Simulation summary

With PBEsol+SOC, we obtain for L21 Co2FeAl ((001) biaxial strain, ε∥ = -3%, ε⊥ = 0) a net magnetic moment μ of 1.22 Bohr magnetons per atom. When unstrained Co2FeAl (L2_1 Heusler, partly disordered, Fm-3m) is measured, the saturation moment per atom is 1.323 μB (SQUID magnetometry). Calculations on NbMoSe3Te (space group P3m1) with vdW-DF-cx yield a net magnetic moment μ of 0.00 Bohr magnetons per atom. With LDA, we obtain for HfMnAu4 (space group P4/mmm) (at 4 GPa) a net magnetic moment μ of 0.66 Bohr magnetons per atom. With LDA, we obtain for Ti3AuN (space group #221) (under biaxial strain of +1% in the (001) plane) a net magnetic moment μ of 0.00 Bohr magnetons per atom.